Simulation summary

## B1 sodium chloride, under an applied pressure of 1 GPa
SCAN results
average volume per atom: 21 Å^3/atom
observed: NaCl (Fm-3m) at ambient pressure: volume 22.43 Å³/atom (diffraction)